With r2SCAN, we obtain for Ag3Ba2ScO7 in Pmmm, No. 47 (at a pressure of 8 GPa) a computed band gap of 0.00 eV.
With LDA, we obtain for LiInO in P4/mmm, No. 123 (biaxially strained by -1.5% in the (001) plane) a computed band gap of 0.00 eV.
Calculations on clinopyroxene calcium magnesium disilicate (+2% equibiaxial strain in (001), other strain components zero) with HSE06@PBE yield a computed band gap of 6.96 eV.
With rev-vdW-DF2, we obtain for GeBi3SbTe7 in P3m1 (+1.2% uniaxial strain along [11-20]) a computed band gap of 0.28 eV.
With GW (G₀W₀@PBE), we obtain for ordered Ga0.25Al0.75N in P3m1, No. 156 (+0.8% uniaxial deformation along [0001]) a computed band gap of 4.74 eV. Experiment gives Ga0.25Al0.75N (alloy, wurtzite, P63mc) a band gap of 5.25 eV (film, 300 K, deep-UV photoluminescence).
Calculations on ordered Sn0.25Si0.75O2 in Pmmm, No. 47 (biaxially strained by +2% in the (001) plane) with PBE0@PBE yield a computed band gap of 5.25 eV.
With HSE06, we obtain for ordered Sn0.5Ge0.5BiSbSe4 in P2, No. 3 (remark: doubtful: the step to a band edge, which was taken from another method's bands, may not hold here) a computed band gap of 0.00 eV.
With PBE0, we obtain for GaLu3O6 in R3 a computed band gap of 6.35 eV.
Calculations on MgZnO2 in P4mm (-0.75% uniaxial strain along [001]) with vdW-DF-cx yield a computed band gap of 2.10 eV. Experimentally, Mg0.5Zn0.5O (alloy) has a band gap of 4.5 eV (film).
With PBE0@PBE, we obtain for demicheleite-(I) (bismuth thioiodide) in Pnma, No. 62 a computed band gap of 3.10 eV. Measurements on it find a band gap of 1.59 eV.
Calculations on TiF in Fm-3m (at 10 GPa) with vdW-DF-cx yield a computed band gap of 0.00 eV.
Calculations on cobalt disilicide in P-3m1, No. 164 (constrained to the CoGe2 lattice) with WC yield a computed band gap of 0.00 eV.
With r2SCAN, we obtain for PdCo2Mn in P4mm, No. 99 (+3% uniaxial deformation along [110]) a computed band gap of 0.00 eV.
Calculations on a sheet of AlCuI4 (in-plane ε_xx = ε_yy = +0.5%) with HSE03 yield a computed band gap of 1.41 eV.
Calculations on 1T-HfS2 in P-3m1 (+3% biaxial strain in the (0001) plane, other dimensions held) with HSE06 yield a computed band gap of 1.98 eV. As measured, unstrained HfS2 (1T layered, P-3m1) has a band gap of 2.0 eV.
Calculations on wurtzite gallium mononitride with GW (G₀W₀@PBE) yield a computed band gap of 2.74 eV. In experiments on it, the band gap is 3.42 eV (direct).